Q: What does DFT-PBE give for rocksalt InN?
A: The volume is 13.0 Å³ per atom.
In experiments on InN (P63mc), the volume is 15.39 Å³/atom (diffraction).

Q: What does PET-OMat-S (machine-learned potential) give for zincblende PbS?
A: The volume is 36.4 Å³ per atom.
Experimentally, PbS (Fm-3m) has a volume of 26.06 Å³/atom (250 K, diffraction).